Compound; Symmetry; System; observed; Functional; Remark; Result
monoclinic ordered GeSe0.875Te0.125; C2/m, no. 12; -; -; r2SCAN; -; mean atomic volume 22.7 Å3/atom
ScTlS2; P63/mmc; +3.6% shear strain between [0001] and [1-100]; -; PBEsol; -; "reciprocal of the direction-averaged inverse hole effective mass 0.304 m₀; ΔE vs. the undeformed cell 2.697 meV per atom; shearing stress 1.068 GPa"
rhombohedral ordered RuGe0.25Si0.75; R3, no. 146; ε_biax = +3% in the (0001) plane; -; r2SCAN; -; "cell length a 6.885 Å; c-axis length 8.157 Å; D_calc 8.347 g/cm3; average nearest-neighbor distance ⟨dNN⟩ 2.403 Å; d_min(Si–first shell) 2.404 Å; longest Si bond length in the first coordination shell 3.042 Å"
Zr3Mo3Si2; R32; -2% biaxial strain in the (0001) plane; -; PBEsol; -; "DOS near EF (about ±0.2 eV) 1.110 states/eV per atom; ΔE vs. the undeformed cell 12.35 meV per atom; average in-plane stress (σxx + σyy)/2 (tensile > 0) -5.879 GPa"
Heusler MnPd2Ge; Fm-3m; +3% biaxial strain in the (001) plane; -; PBEsol; -; "DOS near EF (about ±0.2 eV) 0.594 states/eV per atom; average electron speed at the Fermi level 4.723 10⁵ m/s; DOS spin polarization near EF -19.39 %; largest atomic spin magnetic moment 3.732 μ_B; ΔE vs. the undeformed cell 1.758 meV per atom; average in-plane stress (σxx + σyy)/2 (tensile > 0) 0.625 GPa"
tetragonal LuNi2B2C; I4/mmm, no. 139; -; -; LDA; -; DOS near EF (about ±0.2 eV) 0.486 states/eV per atom
rhombohedral PbSnAsBi; R3m, no. 160; -; -; LAK; -; "DOS near EF (about ±0.2 eV) 0.404 states/eV per atom; average electron speed at the Fermi level 7.480 10⁵ m/s"
orthorhombic CaF2; -; -; "a = 6.018, b = 3.614, c = 7.023 Å (single crystal, single-crystal X-ray diffraction, on the paper's own axes); CaF2 (CaF2 type, Fm-3m): density 3.18 g/cm³"; PBE; -; "cell length a 6.012 Å; length of lattice vector b 3.645 Å; c-axis length 7.081 Å; D_calc 3.342 g/cm3; average nearest-neighbor distance ⟨dNN⟩ 2.337 Å; closest interatomic contact involving calcium 2.333 Å"
monoclinic LaTaO4; P2/c, no. 13; under uniaxial strain of -1% in the [001] direction; -; PBE0; -; calculated lowest direct band-gap energy E_dir 6.577 eV
trigonal ordered Mg0.5Zn0.5O; P3m1, no. 156; -; -; rSCAN; -; mean atomic volume 11.8 Å3/atom
Ga2CO; P3m1; -; -; PBE; -; wavenumber of the lowest-lying optical phonon at the Brillouin zone centre (negative if imaginary) 113.4 1/cm
trigonal Ge2SbGaTe5; P3m1, no. 156; ε_biax = -0.8% in the (0001) plane; -; rev-vdW-DF2; -; "cell length a 4.161 Å; c-axis length 16.92 Å; D_calc 6.380 g/cm3; average nearest-neighbor distance ⟨dNN⟩ 2.920 Å; d_min(Sb–first shell) 2.996 Å; longest Sb bond length in the first coordination shell 3.178 Å"
hcp Re; -; +3% (11-20) biaxial strain, out-of-plane dimension fixed; -; EAM (force field); -; "ΔE vs. the undeformed cell 69.13 meV per atom; average in-plane stress (σxx + σyy)/2 (tensile > 0) 23.77 GPa"
hexagonal ordered W0.5Mo0.5Se2; P-6m2, no. 187; ε_biax = -1.2% in the (0001) plane; -; rev-vdW-DF2; -; perpendicular strain ε⊥ along the (0001) normal 0.578 %
PdTe2; -; two-dimensional crystal, biaxial strain ε∥ = -2%; -; PBEsol; -; calculated VBM–CBM gap 1.26 eV
cubic NaNdZr2O6; Fm-3m, no. 225; -; -; PBE; -; mean atomic volume 14.2 Å3/atom
HfZrO4; Pc; +2.4% uniaxial strain along [010]; -; HSE06@PBE; -; calculated VBM–CBM gap 6.06 eV
Hf3ZrCP3; Amm2; -; -; PET-OMAD-S (machine-learned potential); without LO-TO splitting; highest-frequency Γ mode without LO–TO splitting 504 1/cm
rhombohedral BiSbSe2Te; R3m, no. 160; -; BiSbSe2Te (alloy, R-3m): band gap 0.26 eV (5 K, onset of infrared transmittance); PBEsol; -; calculated VBM–CBM gap 0.30 eV
Mn6FeNi; Pm-3; -; -; SevenNet-l3i5 (machine-learned potential); -; E_form -0.02 eV per atom
orthorhombic ScPb2TaO6; Pmm2, no. 25; -; -; r2SCAN; doubtful; reciprocal of the direction-averaged inverse hole effective mass 0.587 m₀
In4Se3S; P-6m2; -; -; r²SCANh; -; calculated VBM–CBM gap 1.21 eV
Bi2InN3; Immm; -; -; PBEsol; -; mean atomic volume 15.3 Å3/atom
NbMo3N4; P2/m; -; -; r2SCAN; -; "cell length a 4.961 Å; length of lattice vector b 2.880 Å; c-axis length 5.711 Å; D_calc 8.888 g/cm3; average nearest-neighbor distance ⟨dNN⟩ 2.181 Å; interaxial angle β in the conventional cell 90.13 degrees"